We ran r2SCAN+rVV10 on GeAs2Te4 (space group R-3m) (+1.2% biaxial strain in the (0001) plane) and found that its energy relative to the unstrained cell is 2.377 meV/atom and its mean in-plane stress, positive in tension is 1.122 GPa.
When MgZrAu2Si2 (space group P-6m2) is calculated with PBEsol, the bulk modulus is 126 GPa.
We ran DD-RSH-CAM on NaAlGeO4 (space group I-4) and found that its calculated smallest direct gap is 9.075 eV.
When Zn5MgS6 (space group C2/m) is calculated with r2SCAN, the volume is 16.5 Å³/atom.
We ran r2SCAN on Ni7Ge (space group Fm-3m) (+3.6% biaxial strain in the (001) plane, other dimensions held) and found that its mean distance to the nearest neighbour is 2.527 Å, its shortest distance from Ge to its first shell of neighbours is 2.527 Å and its longest distance from Ge to its first shell of neighbours is 2.571 Å.
When BaPdSn (space group P6_3/mmc) is calculated with vdW-DF-C09, the formation energy is -0.69 eV/atom.
When CuGeAsTe (space group R3m) is calculated with PBEsol, the lowest optical phonon at the zone centre (negative if imaginary) is 45.55 cm⁻¹.
When ScRhCuZn (space group F-43m) is calculated with optB88-vdW, the calculated band gap is 0.00 eV.
When L12 Pd3Sn is calculated with vdW-DF3-opt2, the volume is 16.1 Å³/atom. In experiments on it, the volume is 15.71 Å³/atom (diffraction).
We ran r2SCAN on Mn7Ir (space group I4/mmm) (remark: doubtful) and found that its density is 8.362 g/cm³, its mean distance to the nearest neighbour is 2.682 Å, its lattice constant a is 3.962 Å, its lattice constant c is 14.59 Å and its mean distance from the Mn site to its first shell of neighbours is 2.830 Å.
We ran r2SCAN on BaCaSnO4 (space group Cmcm) (remark: without LO-TO splitting) and found that its highest zone-center phonon frequency is 775 cm-1.
When V3Mo (space group Cmcm) is calculated with PBEsol, the phonon-limited resistivity at 300 K is 21.2 μΩ cm.
We ran HSE06 on ZrTaC2 (space group P4mm) and found that its calculated band gap is 0.00 eV.
We ran HSE06 on Sc3GeSe2 (space group Immm) (-3% uniaxial strain along [100]) (remark: without LO-TO splitting) and found that its highest zone-center phonon frequency is 275 cm-1.
When MoPt2Au2 (space group P-3m1) is calculated with PBEsol (remark: without LO-TO splitting), the highest zone-center phonon frequency is 232 cm-1.
We ran PBEsol on MnNiF6 (space group R-3) and found that its formation energy is -2.09 eV/atom.